{"compound": "Al3AsP2", "space_group": "P3m1", "system": "(11-20) face, 5.9-Å-thick slab", "method": "DFT (PBEsol)", "calculated E_gap [eV]": 0.28}
{"compound": "GaInO3", "space_group": "R3c", "method": "revPBE+D3(BJ)", "calculated E_gap [eV]": 1.54, "experimental value": "GaInO3 (β-Ga2O3 type, C2/m): band gap 3.3 eV (approximate)"}
{"compound": "Ag3Cd", "space_group": "P63/mmc", "method": "r2SCAN meta-GGA", "calculated E_gap [eV]": 0.00}
{"compound": "sodium hexafluorocobaltate (Na3CoF6)", "space_group": "Fm-3m", "method": "PBE+U", "calculated E_gap [eV]": 0.00}
{"compound": "Ag5Cl2PS4", "space_group": "Amm2", "method": "HSE06@PBE", "calculated E_gap [eV]": 2.62, "experimental value": "optical gap 2.71 eV (at room temperature, by diffuse reflectance)"}
{"compound": "WZ gallium monoarsenide", "system": "(11-20) face, 10.2-Å-thick slab", "method": "r2SCAN+D4", "calculated E_gap [eV]": 1.57, "experimental value": "bulk GaAs (phase not stated): band gap 1.43 eV (E0 gap)"}
{"compound": "scandium monophosphide (ScP)", "space_group": "P63/mmc", "system": "(11-20) face, 9.2-Å-thick slab", "method": "r2SCAN meta-GGA", "calculated E_gap [eV]": 0.00, "experimental value": "bulk ScP (Fm-3m): band gap 1.1 eV"}
{"compound": "hafnium digermanide (HfGe2)", "system": "(001)-oriented film, roughly 9 Å in thickness, outermost Hf sites occupied by Nb", "method": "DFT (PBE)", "calculated E_gap [eV]": 0.00}
{"compound": "stannic selenide (SnSe2)", "system": "two-dimensional structure", "method": "HSE06@PBE", "calculated E_gap [eV]": 1.39}
{"compound": "SSb4Se2Te3", "space_group": "Cm", "system": "two-dimensional structure, 2-layer stack", "method": "PBE+D3(BJ)", "calculated E_gap [eV]": 0.42}
{"compound": "MgSb2Si", "space_group": "Pna21", "system": "(010) face, 9.0-Å-thick slab", "method": "HSE06@PBE", "calculated E_gap [eV]": 1.31}
{"compound": "Al3Cu2", "space_group": "R-3m", "system": "(10-11) face, 9.8-Å-thick slab", "method": "r2SCAN meta-GGA", "calculated E_gap [eV]": 0.00}
{"compound": "beta-gallium sesquioxide", "system": "(001) face, 11.3-Å-thick slab", "method": "r2SCAN+D3(BJ)", "calculated E_gap [eV]": 1.78, "experimental value": "bulk Ga2O3 (β, C2/m): optical gap 4.7 eV (single crystal, (001) face, UV transmission)"}
{"compound": "ordered InSe0.5S0.5", "space_group": "P3m1", "system": "two-dimensional structure, 2-layer stack", "method": "HSE06@PBE", "calculated E_gap [eV]": 1.86}
{"compound": "ordered W0.5Mo0.5Te2", "space_group": "Cm", "system": "two-dimensional structure, 1 layer thick", "method": "BLYP", "calculated E_gap [eV]": 1.16}
{"compound": "Cu3Ga", "space_group": "P63/mmc", "system": "(0001) face, 4.3-Å-thick slab", "method": "WC+SOC", "calculated E_gap [eV]": 0.00}
{"compound": "low quartz (silicon(IV) oxide)", "method": "HSE06@PBE", "calculated E_gap [eV]": 7.53, "experimental value": "optical gap 8.5 eV (the onset of absorption, not the exciton's peak, at 80 K, by optical absorption, on a single crystal)"}
{"compound": "LaO8Ta2Y", "space_group": "P1", "method": "HSE06@PBE", "calculated E_gap [eV]": 4.77}
{"compound": "elemental silicon-I", "method": "HSE06@PBE", "calculated E_gap [eV]": 1.13, "experimental value": "band gap 1.12 eV (diamond structure)"}
{"compound": "GaGeLi", "space_group": "P63mc", "method": "DFT-LDA", "calculated E_gap [eV]": 0.00}
{"compound": "CsCl-type iron monoaluminide", "system": "(110) face, 6.0-Å-thick slab", "method": "DFT (PBEsol)", "calculated E_gap [eV]": 0.00, "experimental value": "bulk FeAl (Pm-3m): band gap 0 eV (metallic, no gap)"}
{"compound": "3R-MoSe2", "space_group": "R3m", "method": "DFT-LDA", "calculated E_gap [eV]": 0.69, "experimental value": "MoSe2 (R3m): optical gap 1.54 eV (nanostructure, 1 layer, photoluminescence)"}
{"compound": "dibismuth tritelluride (Bi2Te3)", "space_group": "R-3m", "system": "two-dimensional structure, 1 layer thick", "method": "HSE06@PBE", "calculated E_gap [eV]": 1.50, "experimental value": "Bi2Te3 (R-3m): band gap 0.1 eV (film, 2 layers, Scanning tunnelling spectroscopy)"}
{"compound": "o-hafnium(IV) oxide", "space_group": "Pca21", "system": "(100) face, 7.8-Å-thick slab", "method": "HSE06@PBE", "calculated E_gap [eV]": 5.94, "experimental value": "bulk HfO2 (phase not stated): band gap 5.68 eV (approximate value)"}